{"formula": "V2AlC MAX phase", "sg": "P63/mmc", "xc": "r²SCAN", "formation energy [eV atom⁻¹]": -0.59, "experiment": "formation enthalpy -188.3 kJ/mol (298 K, from measured equilibrium temperature)"}
{"formula": "Ru7Sb6Ti4", "sg": "Im-3m", "xc": "r²SCAN", "intensity reflection coefficient at 450 nm [%]": 53, "intensity reflection coefficient at 550 nm [%]": 57, "intensity reflection coefficient at 633 nm [%]": 52, "intensity reflection coefficient at 650 nm [%]": 51}
{"formula": "FeGaNi", "sg": "P3m1", "xc": "r²SCAN", "volume-normalised absorption cross-section of a small spherical particle in water over 400–700 nm [μm²/μm³]": 18, "volume-normalised absorption cross-section of a small spherical particle in water over 700–1350 nm [μm²/μm³]": 7.2}
{"formula": "Ca2O6RhSr", "sg": "P21/c", "xc": "r²SCAN", "effective mass of electrons along the crystallographic c axis [m₀]": 3.4, "b-axis electron effective mass [m₀]": 5.3}
{"formula": "AuCuS2Se2", "sg": "P21/m", "xc": "r²SCAN", "formation energy [eV atom⁻¹]": -0.10}
{"formula": "BaLi2MnO8V2", "sg": "P-3", "xc": "r²SCAN+U", "m_h (∥ ab) [m₀]": 12, "c-axis hole mass m_h,c [m₀]": 18}
{"formula": "CmTiO3", "sg": "Pnma", "xc": "r²SCAN+U", "average QTAIM charge on Cm [e]": 2.08, "average Bader charge of Ti [e]": 2.05, "average Bader charge of O [e]": -1.37}
{"formula": "BLi2NaO3", "sg": "P21/c", "xc": "r²SCAN", "B/G": 1.80, "longitudinal speed of sound [km/s]": 7.16, "shear sound velocity [km/s]": 4.04, "average acoustic velocity [km/s]": 4.50, "Debye temp. [K]": 629, "minimum lattice thermal conductivity κ_min [W/(m·K)]": 1.9}
{"formula": "calcium hydride fluoride (CaHF)", "sg": "F-43m", "xc": "r²SCAN", "volume [Å³ per atom]": 13.3}
{"formula": "Au2In5Mg4", "sg": "P2/m", "xc": "r²SCAN", "ρλ along the worst axis [×10⁻¹⁶ Ω m²]": 15.1}
{"formula": "BaMgSr2", "sg": "I4/mmm", "xc": "r²SCAN", "V_zz at the Ba nucleus [×10²¹ V/m²]": 0.12, "η of the EFG at Ba": 0.00, "magnitude of C_Q(Ba) [MHz]": 0.668, "highest Ba NQR frequency [MHz]": 0.334, "V_zz at the Mg nucleus [×10²¹ V/m²]": 0.26, "η of the EFG at Mg": 0.00}
{"formula": "Y5Ge3S", "sg": "P63/mcm", "xc": "r²SCAN", "saturation magnetic polarisation J_s [T]": 0.042, "spin polarisation P(E_F) [%]": 29}
{"formula": "Ge4In4Sr3", "sg": "Immm", "xc": "r²SCAN", "remark": "elastically unstable", "elastic constant C11 [GPa]": 71.1, "elastic constant C12 [GPa]": 42.7, "elastic constant C13 [GPa]": 27.7, "elastic constant C22 [GPa]": 58.7, "elastic constant C23 [GPa]": 34.2, "elastic constant C33 [GPa]": 70.1}
{"formula": "CuNiS2", "sg": "I-42d", "xc": "r²SCAN", "electronic DOS at the Fermi energy [per eV per atom]": 0.62}
{"formula": "BrIPdTe", "sg": "P-1", "xc": "r²SCAN+rVV10", "calculated minimum direct energy gap [eV]": 0.85, "calculated E_g (with SOC) [eV]": 0.42}
{"formula": "GaHf3", "sg": "Cmcm", "xc": "r²SCAN", "nearest-neighbour bond length d(Hf–Ga) [angstrom]": 2.81}
{"formula": "Ca3O12Si3W2", "sg": "Ia-3d", "xc": "r²SCAN+U", "V_zz at the Si nucleus [×10²¹ V/m²]": -1.54, "η of the EFG at Si": 0.00, "V_zz at the O nucleus [×10²¹ V/m²]": 6.61, "η of the EFG at O": 0.54, "magnitude of C_Q(O) [MHz]": 4.09, "highest O NQR frequency [MHz]": 1.17}
{"formula": "Mg3Rh13", "sg": "Amm2", "xc": "r²SCAN", "plasma energy [eV]": 2.94, "root-mean-square Fermi velocity [×10⁵ m/s]": 2.06, "ρ_0 × λ [×10⁻¹⁶ Ω m²]": 13.4, "minimum plasma frequency [eV]": 2.37, "ω_p,max [eV]": 3.73, "resistivity × MFP along the best axis [×10⁻¹⁶ Ω m²]": 8.81}
{"formula": "Ba3Bi4Ga2", "sg": "C2/c", "xc": "r²SCAN+rVV10", "electron density-of-states effective mass [m₀]": 0.53, "effective density of states for electrons at T = 300 K [cm⁻³]": 9.7e+18, "spacing of the two lowest CBs [eV]": 0.02, "hole effective mass m_h* [m₀]": 0.20, "DOS effective mass m*_DOS (holes) [m₀]": 0.27, "effective valence band density of states (300 K) [cm⁻³]": 3.5e+18}
{"formula": "PdRu4Ti5", "sg": "P4/mmm", "xc": "r²SCAN", "average interband dielectric loss factor ε″ over the 800–2500 nm band": 30}
{"formula": "Ge2NbNi", "sg": "P4/nmm", "xc": "r²SCAN", "max. atomic-sphere spin moment m_s [μB]": 0.44}
{"formula": "AgInSe2", "sg": "P3m1", "xc": "r²SCAN+rVV10", "V_zz at the Ag nucleus [×10²¹ V/m²]": 8.82, "η of the EFG at Ag": 0.00, "V_zz at the In nucleus [×10²¹ V/m²]": -11.3, "η of the EFG at In": 0.00, "magnitude of C_Q(In) [MHz]": 212, "highest In NQR frequency [MHz]": 35.3}
{"formula": "La2Zn4InAl3", "sg": "P-4m2", "xc": "r²SCAN", "avg. Bader vol. (La) [Å³]": 23.6, "avg. Bader vol. (Zn) [Å³]": 22.0, "avg. Bader vol. (In) [Å³]": 24.2, "avg. Bader vol. (Al) [Å³]": 15.6}
{"formula": "AgS4SnY", "sg": "Imma", "xc": "r²SCAN", "elastic constant C11 [GPa]": 99.7, "elastic constant C12 [GPa]": 36.1, "elastic constant C13 [GPa]": 53.9, "elastic constant C22 [GPa]": 97.8, "elastic constant C23 [GPa]": 54.6, "elastic constant C33 [GPa]": 80.7}